Task: estimate the r2SCAN result for AuSn2Sb (space group R-3m).
Answer: mean atomic volume 25.8 Å^3/atom

Q: What does PBEsol give for ordered AlP0.25As0.75 (space group No. 160) (at a pressure of 6 GPa)?
A: The calculated bandgap is 1.12 eV.

Q: What does SOGGA give for cubic inverse perovskite Ca3GeO?
A: The mean atomic volume is 20.4 Å^3/atom.
In experiments on Ca3GeO (Pm-3m), the volume is 21.14 Å³/atom (diffraction).

Task: estimate the r2SCAN result for BaMgC2O6 (space group No. 148) (at the lattice parameters of SrMgC2O6).
Answer: average nearest-neighbor distance ⟨d_NN⟩ 1.500 Å and average of the 6 shortest interatomic distances from the Ba site 2.782 Å

Q: What does r2SCAN give for K2Li2SnSe4 (space group No. 12)?
A: The lowest zone-centre optic mode frequency (negative when imaginary) is 70.60 cm^-1.

Task: estimate the r2SCAN result for ordered Sn0.3Si0.7 (space group No. 160).
Answer: ΔE_f 0.14 eV atom⁻¹

Q: What does r2SCAN give for Ta5Ru (space group No. 65)?
A: The ρ_calc is 16.25 g cm⁻³, the average nearest-neighbor distance ⟨d_NN⟩ is 2.774 Å, the length of lattice vector a is 4.649 Å, the b lattice parameter is 13.75 Å, the unit-cell parameter c is 3.215 Å and the average first-shell bond length around the Ta site is 2.983 Å.

Q: What does PBEsol give for ordered In0.5Al0.5P (space group No. 160) ((11-20) in-plane biaxial strain of +1%)?
A: The mean atomic volume is 23.1 Å^3/atom.

Task: estimate the LDA result for La2ScGe2 (space group No. 71).
Answer: mean atomic volume 25.0 Å^3/atom

Q: What does r²SCAN+D3(BJ) give for Ca2VO3 (space group No. 71) (+1.6% strain along the [010] axis, no transverse cell relaxation)?
A: The largest atomic spin magnetic moment is 2.329 Bohr magnetons, the E_strain is 2.752 meV per atom and the longitudinal stress in uniaxial tension (+) or compression (−) is 4.411 GPa.

Q: What does HSE06 give for CoNiGe4 (space group R-3m) (at 5 GPa)?
A: The mean atomic volume is 14.2 Å^3/atom.

Task: estimate the MACE-MPA-0 (machine-learned potential) result for D022 TaAl3 (space group I4/mmm).
Answer: Γ-point frequency of the computational cell's topmost phonon branch 375.0 cm^-1

Q: What does r2SCAN give for YCu2Al3 (space group No. 191)?
A: The mean density of states in a window of roughly ±0.2 eV centred on E_F is 0.234 states/eV per atom.

Task: estimate the WC result for β-cristobalite SiO2 (space group I-42d) (+3% shear strain between [110] and [001]).
Answer: calculated lowest direct bandgap 5.928 eV
Measurements on unstrained SiO2 (P42/mnm) find an optical gap of 8.75 eV (single crystal, 290 K, optical absorption threshold).

Q: What does PBEsol give for W3Hg (space group Pm-3n)?
A: The ρ_calc is 19.15 g cm⁻³, the average nearest-neighbor distance ⟨d_NN⟩ is 2.611 Å, the length of lattice vector a is 5.072 Å and the average of the 14 shortest interatomic distances from the W site is 2.947 Å.

Task: estimate the r2SCAN result for In2AlBSb4 (space group No. 111).
Answer: ρ_calc 5.417 g cm⁻³, average nearest-neighbor distance ⟨d_NN⟩ 2.521 Å, length of lattice vector a 6.109 Å, unit-cell parameter c 6.197 Å and mean nearest-neighbour (NN) distance of indium for a coordination number of 4 2.803 Å

Task: estimate the r²SCAN+rVV10 result for ordered In0.2Ga0.2Al0.6N (space group No. 160).
Answer: mean atomic volume 11.5 Å^3/atom

Q: What does r2SCAN give for RbK2Cu3AsP (space group No. 160)?
A: The ρ_calc is 3.917 g cm⁻³, the average nearest-neighbor distance ⟨d_NN⟩ is 2.700 Å, the length of lattice vector a is 5.756 Å, the unit-cell parameter c is 20.40 Å, the mean nearest-neighbour (NN) distance of arsenic for a coordination number of 3 is 2.341 Å and the mean nearest-neighbour (NN) distance of phosphorus for a coordination number of 3 is 2.230 Å.

Task: estimate the PBEsol result for ordered In0.5Al0.25Ga0.25Sb0.25As0.75 (space group No. 8) (remark: doubtful: the gap is so narrow that the bands may be crossed or inverted).
Answer: calculated lowest direct bandgap 0.092 eV

Q: What does optB88-vdW give for PdGe (space group No. 198) (at a pressure of 15 GPa)?
A: The calculated bandgap is 0.00 eV.

Q: What does TPSS give for paramontroseite VO2 (space group No. 62)?
A: The mean density of states in a window of roughly ±0.4 eV centred on E_F is 0.464 states/eV per atom, the DOS spin polarization near E_F is 97.28 % and the largest atomic spin magnetic moment is 1.038 Bohr magnetons.

Task: estimate the r2SCAN result for Cs2Al2P2S (space group No. 12) ((001) in-plane biaxial strain of -1%) (remark: without LO-TO splitting).
Answer: highest-frequency Γ mode without LO–TO splitting 448 cm^-1

Q: What does PET-MAD-S 1.6 (machine-learned potential) give for ordered AlP0.4As0.6 (space group No. 119)?
A: The mean atomic volume is 21.9 Å^3/atom.

Q: What does MACE-MPA-0 (machine-learned potential) give for Cs2RbIrCl6 (space group No. 225) (remark: without LO-TO splitting)?
A: The highest-frequency Γ mode without LO–TO splitting is 315 cm^-1.